Calculated properties

LaPt5P [P4/mmm] by DFT-PBEsol -> wavenumber of the lowest-lying optical phonon at the Brillouin zone centre (negative if imaginary) 58.96 cm^-1
Ca$_{3}$NF$_{3}$ [Pm-3m, No. 221] by PET-OMAD-S (machine-learned potential) -> volume 15 Å3/atom
BaAu2SiTe3Se [Cm], on the lattice of BaAg2SiTe3Se by SevenNet-l3i5 (machine-learned potential) -> wavenumber of the lowest-lying optical phonon at the Brillouin zone centre (negative if imaginary) -27.05 cm^-1
Na$_{2}$InSbI$_{5}$Br [P1, No. 1] by GW (G0W0@r2SCAN) -> calculated VBM–CBM gap 2.3 eV
Nb$_{2}$WMo$_{9}$ [Immm, No. 71] by r2SCAN+SOC -> near-Fermi-level density of states (DOS, window half-width ≈ 0.4 eV) 0.523 states/eV per atom
LuNi$_{4}$Sn [F-43m, No. 216] by hybrid DFT (HSE06) -> volume 14 Å3/atom [experiment: volume = 14.18 Å³/atom (diffraction)]
Hf$_{3}$NbN$_{4}$ [Pmm2, No. 25] by SevenNet-0 (machine-learned potential) -> bulk modulus K 275 GPa
AgIn$_{3}$Sb$_{2}$Te$_{2}$ [P-4m2, No. 115] by DFT-PBEsol -> ΔE$_{f}$ -0.1 eV atom⁻¹
ZrMoN$_{2}$ [P312, No. 149] by optB88-vdW -> volume 11 Å3/atom
CoNiSi$_{2}$ [Pmn2$_{1}$, No. 31] by MS-PBEl (remark: doubtful: it includes the strain energy of another functional's geometry) -> ΔE$_{f}$ -0.5 eV atom⁻¹
ZrNiAgAl [P-3m1, No. 164] by hybrid DFT (HSE06) -> ΔE$_{f}$ -0.4 eV atom⁻¹
Pd$_{2}$In$_{3}$ [P-3m1, No. 164], -1.6% equibiaxial strain in (0001) by optB86b-vdW -> near-Fermi-level density of states (DOS, window half-width ≈ 0.2 eV) 0.292 states/eV per atom
Zr$_{3}$Cu [P4/mmm, No. 123] by DFT (r2SCAN) -> wavenumber of the lowest-lying optical phonon at the Brillouin zone centre (negative if imaginary) 102.2 cm^-1, λ$_{ep}$ 0.462, electron MFP at 300 K 3.924 nm
AgCuGa2O4 [P-6m2], at 3 GPa by MACE-MPA-0 (machine-learned potential) -> wavenumber of the lowest-lying optical phonon at the Brillouin zone centre (negative if imaginary) 46.67 cm^-1
CsNaOsO4 [I-4] by MGGAC -> calculated minimum direct band gap 1.823 eV
LiLaTe$_{2}$ [R-3m, No. 166] by r2SCAN-L -> harmonic mean of the directional hole effective masses 0.753 m₀